Simulation summary

K3H (P-3m1) was studied in DFT-PBEsol, where its minimum eigenvalue of the electron-phonon resistivity tensor ρe-ph at room temperature equals 12.90 uOhm cm, its resistivity anisotropy ρ_max/ρ_min equals 22.92, its electron-phonon resistivity at 77 K in the Ziman approximation equals 2.13 uOhm cm, its relative temperature coefficient of the electron-phonon resistivity, d(ln ρ)/dT, at room temperature equals 0.44 % per K, its Drude relaxation time at room temperature equals 31.4 fs and its plasma frequency (PBEsol) equals 2.87 eV.

Experiment gives TlFe3Te3 (P63/m) a volume of 22.84 Å³/atom (diffraction). Within r2SCAN+rVV10, TlFe3Te3 (No. 176) (spin-unpolarized) is found to have a mean atomic volume of 21.7 A^3/atom.

Within DFT-r2SCAN, TiVGaC (P-6m2) is found to have a total magnetic moment per atom of 0.00 μ_B/atom.

CuZnGa2 (No. 123) was studied in DFT-r2SCAN, where its total magnetic moment per atom equals 0.00 μ_B/atom.

Within r2SCAN's bands fitted to HSE06's (with spin-orbit coupling), SrAlGeH (No. 156) (temperature: 300, bands: hse06, carriers: holes, doping: 19) is found to have a bandgap of the input band structure (HSE06 with SOC) of 1.16 eV.

ZrCu4Al8 (No. 139) was studied in DFT-PBE, where its formation enthalpy equals -0.26 eV atom⁻¹.

Within Boltzmann equation in PET-OMat, on a structure that the potential relaxed and DFT didn't, In2Se3 (No. 8) (temperature: 300) is found to have a wave-like tunneling fraction of κL at room temperature from the Boltzmann transport equation with a machine learning potential of 4 %, a Γ_4ph/Γ_total of heat-carrying modes (300 K, BTE, ML potential) of 25 % and a phonon mean-free-path at a normalised accumulated thermal conductivity of 0.5 at room temperature (Peierls–Boltzmann equation, ML interatomic potential) of 21.8 nm.

GaOI (No. 29) was studied in vdW-DF3-opt2, where its total magnetic moment per atom equals 0.00 μ_B/atom.

In experiments on Cd(IO3)2 (P212121), the highest zone-centre phonon is 813 cm⁻¹ (powder, 35 K, infrared absorbance). Cd(IO3)2 (No. 4) was studied in a learned potential, harmonic, on a structure that the potential relaxed and DFT didn't, where its minimum optical mode frequency at Γ from a machine-learning force field (MLFF, imaginary modes negative) equals 57 cm⁻¹, its highest zone-centre mode wavenumber from an ML force field neglecting LO/TO splitting equals 855 cm⁻¹, its phonon ω_min over cell-doubling q (ML potential, < 0 if imaginary) equals 34 cm⁻¹, its frequency of the most unstable phonon mode with a machine-learned interatomic potential (negative, or 0 if all modes are stable) equals 0 cm⁻¹, its highest phonon frequency from a machine-learned interatomic potential equals 872 cm⁻¹ and its average vibrational frequency calculated with a machine-learned force field equals 338 cm⁻¹.

Within DFT-r2SCAN, Zr3CuAl5 (No. 164) is found to have a total magnetic moment per atom of 0.00 μ_B/atom.

Within at 0 K, r2SCAN+rVV10, K2PbO3 (Cmc21) is found to have a maximum clamped Pockels coefficient r^S of 3.25 pm/V, a maximum n³r (clamped) of 22.3 pm/V and a clamped n³r/ε in the optimal direction (ε parallel to the applied field) of 2.94 pm/V.

Within a learned potential, Li3TmCuO4 (No. 2) is found to have a relative energy ΔE of the most stable other search candidate vs. this crystal (both optimised with a machine-learned potential alone) of -49 meV/atom.